compound, symmetry, system, theory, remark, result, experiment
cubic Y3GaC, "Pm-3m, no. 221", -, SCAN, doubtful, mean density of states in a window of roughly ±0.2 eV centred on EF 0.145 states/eV per atom, -
Li3Cu, Pm-3m, -, WC, -, mean density of states in a window of roughly ±0.2 eV centred on EF 0.362 states/eV per atom; isotropic shear modulus μ (Hill approximation) 13.01 GPa; E_Hill 34.12 GPa; c11 37.01 GPa; c12 26.75 GPa; c44 23.78 GPa, -
rhombohedral Ti4NbC2N3, "R3m, no. 160", -, DFT (LDA), -, mean density of states in a window of roughly ±0.2 eV centred on EF 0.390 states/eV per atom, -
rhombohedral ordered CdSe0.75Te0.25, "R-3m, no. 166", -, TPSS, -, mean density of states in a window of roughly ±0.2 eV centred on EF 0.173 states/eV per atom, -
orthorhombic CoPd2Ni3, "Amm2, no. 38", -, DFT (PBE), -, mean density of states in a window of roughly ±0.2 eV centred on EF 1.395 states/eV per atom; spin polarization P close to the Fermi level -76.54 %; max. atomic spin moment ms 1.931 Bohr magnetons, -
Nb2S5, I4/mmm, -, DFT (r2SCAN), -, mean density of states in a window of roughly ±0.2 eV centred on EF 0.412 states/eV per atom, -
hexagonal Ru9Rh, "P-6m2, no. 187", +1.2% biaxial strain in the (0001) plane, DFT (r2SCAN), -, mean density of states in a window of roughly ±0.2 eV centred on EF 0.853 states/eV per atom; E_strained − E_unstrained 7.283 meV per atom; ⟨σ∥⟩ (tension positive) 7.617 GPa, -
rhombohedral C2Si3, "R3m, no. 160", -, DFT (PBE), -, mean density of states in a window of roughly ±0.2 eV centred on EF 0.142 states/eV per atom, -
tetragonal TiMoRu3Ir3, "P4mm, no. 99", on the lattice of TiMoRu3Ni3, DFT (PBEsol), -, mean density of states in a window of roughly ±0.2 eV centred on EF 0.694 states/eV per atom, -
tetragonal TaVS5, "I4mm, no. 107", at 8 GPa, SCAN, -, mean density of states in a window of roughly ±0.2 eV centred on EF 0.432 states/eV per atom, -
trigonal WReS3Se, "P3m1, no. 156", -, r2SCAN+rVV10, -, mean density of states in a window of roughly ±0.2 eV centred on EF 0.356 states/eV per atom; spin polarization P close to the Fermi level 60.53 %; max. atomic spin moment ms 0.684 Bohr magnetons, -
Ga-II, "I-43d, no. 220", -, DFT (LDA), -, mean density of states in a window of roughly ±0.2 eV centred on EF 0.412 states/eV per atom, -
hexagonal ZrTiCrC, "P-6m2, no. 187", -, DFT (PBEsol), -, mean density of states in a window of roughly ±0.2 eV centred on EF 0.665 states/eV per atom; spin polarization P close to the Fermi level 20.81 %; max. atomic spin moment ms 2.386 Bohr magnetons, -
B1 TaC, -, -, rSCAN, -, mean density of states in a window of roughly ±0.2 eV centred on EF 0.302 states/eV per atom; mean Fermi velocity ⟨vF⟩ 9.995 10⁵ m/s, -
trigonal Zr2InS3, "P-3m1, no. 164", at 1.5 GPa, PBE+SOC, -, mean density of states in a window of roughly ±0.2 eV centred on EF 0.467 states/eV per atom, -
cubic BaPbO3, -, -, DFT (PBE), doubtful, mean density of states in a window of roughly ±0.2 eV centred on EF 0.171 states/eV per atom, -
trigonal PdMoTe4, "P-3m1, no. 164", -, DFT (r2SCAN), -, mean density of states in a window of roughly ±0.2 eV centred on EF 0.571 states/eV per atom, -
hexagonal FeGe, P6/mmm, +2.4% shear strain between [0001] and [1-100], WC, -, mean density of states in a window of roughly ±0.2 eV centred on EF 0.752 states/eV per atom; spin polarization P close to the Fermi level -55.68 %; max. atomic spin moment ms 1.349 Bohr magnetons, "unstrained FeGe (B35-type hexagonal kagome (CoSn type), P6/mmm): ordered moment = 1.5 μB (single crystal, for Fe, neutron scattering)"
LaIr2, Fd-3m, "+2.4% uniaxial strain along [110], other dimensions held", DFT (PBE), doubtful, mean density of states in a window of roughly ±0.2 eV centred on EF 0.585 states/eV per atom, -
hexagonal TiTaSi2, "P-6m2, no. 187", -1.2% uniaxial strain along [001], revPBE, -, mean density of states in a window of roughly ±0.2 eV centred on EF 0.429 states/eV per atom; mean Fermi velocity ⟨vF⟩ 6.399 10⁵ m/s, -
tetragonal CaSnS3, "P4mm, no. 99", -, MS2, -, mean density of states in a window of roughly ±0.2 eV centred on EF 0.128 states/eV per atom, -
orthorhombic ordered Hf0.75Ti0.25C, "Pmmm, no. 47", -, DFT (r2SCAN), -, mean density of states in a window of roughly ±0.2 eV centred on EF 0.122 states/eV per atom, -
hexagonal AgBSi, "P63/mmc, no. 194", -, DFT (PBE), -, mean density of states in a window of roughly ±0.2 eV centred on EF 0.175 states/eV per atom, -
trigonal Pb5SiC2, "P3m1, no. 156", +1.5% biaxial strain in the (0001) plane, DFT (r2SCAN), -, mean density of states in a window of roughly ±0.2 eV centred on EF 0.461 states/eV per atom; E_strained − E_unstrained 3.669 meV per atom; ⟨σ∥⟩ (tension positive) 1.858 GPa, -